Simulation summary

Crystal & Space group & Case & Method & Remark & Result & lab value \\
\hline
Hf2Cu2Ga & P4/mbm & neutral Cu vacancy, 30-atom cell & HSE06 & - & electronic density of states near the Fermi level (within about 0.4 eV) 0.469 states/eV per atom & - \\
wurtzite-stannite CdCu$_2$SiS$_4$ & - & - & DSH & - & calculated largest eigenvalue gap in the neighborhood of the Fermi level 2.938 eV; calculated HOMO-LUMO energy gap ΔE$_{HL}$ 2.938 eV & band gap 2.45 eV (wurtz-stannite, 300 K, indirect) \\
hexagonal InNi$_3$ & P6$_3$/mmc & - & HSE06 & - & net magnetic moment μ 0.40 Bohr magnetons per atom & - \\
tetragonal RhMnAsO & P4/nmm & - & GGA-PBEsol & - & electronic density of states near the Fermi level (within about 0.4 eV) 0.352 states/eV per atom; highest spin moment of any atom 3.608 μB & - \\
trigonal Nb$_2$HfC$_3$ & P$\bar{3}$m1 & - & LDA & - & electronic density of states near the Fermi level (within about 0.2 eV) 0.287 states/eV per atom & - \\
Ni$_2$CoTa & - & slab model of the (100) surface, about 7 Å thick, with Fe for the outermost Co & HSE06 & doubtful & work function φ 4.45 eV & - \\
wurtzite MgTe & P63mc & In substituting for Mg, 1 in 18 & MACE-MPA-0 (machine-learned potential) & - & ΔE$_{sub}$ 1.67 eV & - \\
tetragonal Pt$_2$TaMg & P4/mmm & (110)-oriented surface, 6.1 Å film & HSE06 & - & calculated VBM–CBM gap 0.00 eV & - \\
tetragonal PdYBC & P4/nmm & - & LDA & - & electronic density of states near the Fermi level (within about 0.4 eV) 0.222 states/eV per atom & - \\
tetragonal ReCs$_3$O$_4$ & I$\bar{4}$2m & (100)-oriented surface, 6.7 Å film & HSE06 & - & calculated VBM–CBM gap 2.16 eV & - \\
rhombohedral La$_8$As$_3$Se$_5$ & R$\bar{3}$m & substitutional tellurium impurity at the selenium site (site 1 of 3), 1 in 10 & vdW-DF3-opt1 & - & electronic density of states near the Fermi level (within about 0.4 eV) 0.476 states/eV per atom & - \\
Y6Pd3In23Sn & P2/m & - & LDA & - & electronic density of states near the Fermi level (within about 0.4 eV) 0.394 states/eV per atom & - \\
rhombohedral NiCoTaSi$_3$ & R3m & substitutional aluminum impurity at the silicon site (next to 3 Co and 1 Ni), 1 in 12 & HISS+SOC & - & electronic density of states near the Fermi level (within about 0.4 eV) 0.123 states/eV per atom & - \\
Sc10Ge4N3 & I4/mmm & neutral Ge vacancy (12-fold site), 34-atom cell & r²SCAN & - & electronic density of states near the Fermi level (within about 0.4 eV) 0.666 states/eV per atom & - \\
trigonal Al$_3$In$_2$Sc$_3$N$_8$ & P3m1 & neutral indium vacancy defect (site 1 of 2), 48-atom cell, from the pure elements & GGA-PBEsol & - & E$_{form}$ 6.15 eV & - \\
orthorhombic Sn$_3$FeMn$_2$ & Cmmm & - & rev-vdW-DF2 & - & electronic density of states near the Fermi level (within about 0.4 eV) 0.670 states/eV per atom; spin polarization near the Fermi level -23.80 %; highest spin moment of any atom 2.370 μB & - \\
stannite SnHgCu$_2$S$_4$ & - & substitutional arsenic impurity at the copper site, 1 in 8 & optB88-vdW & doubtful: it includes the strain energy of another functional's geometry & ΔE$_{sub}$ 2.06 eV & - \\
rhombohedral CsIO$_3$ & R3m & substitutional silicon impurity at the iodine site, under -1.6% of biaxial strain in the (0001) plane, 14.3% Si & GGA-PBEsol & - & calculated largest eigenvalue gap in the neighborhood of the Fermi level 3.015 eV; calculated HOMO-LUMO energy gap ΔE$_{HL}$ 0.000 eV & undoped CsIO3 (R3m): band gap 4.2 eV (powder) \\
Zn$_5$Ir$_4$ & - & slab model of the (110) surface, about 11 Å thick ({100} on the underlying cubic axes) & r²SCAN & - & electronic density of states near the Fermi level (within about 0.2 eV) 0.714 states/eV per atom & - \\
SrHN & Pnma & (010) surface, 3.9 Å film & TASK & - & valence band maximum below the vacuum level 2.67 eV & - \\
monoclinic RuSrSi$_2$ & P2$_1$/m & - & mBEEF & - & electronic density of states near the Fermi level (within about 0.2 eV) 0.403 states/eV per atom & - \\
trigonal Ti$_9$HfGe$_6$ & P312 & neutral titanium vacancy defect (site 4 of 4), 32-atom cell, from the pure elements & HSE06 & doubtful: it includes the strain energy of another functional's geometry & E$_{form}$ 2.56 eV & - \\
trigonal Ga$_4$Zn$_7$Ag & P$\bar{3}$m1 & neutral zinc vacancy defect (site 1 of 4), 48-atom cell, from the pure elements & GGA-PBEsol & doubtful: the cell may not be fully relaxed & E$_{form}$ 0.36 eV & - \\
trigonal RhMnP & P31m & substitutional ruthenium impurity at the rhodium site, 1 in 9 & PBEsol+DMFT & - & maximum long-time d-shell magnetic moment in the paramagnetic phase 3.198 μB; max. instantaneous d moment 3.423 μB & - \\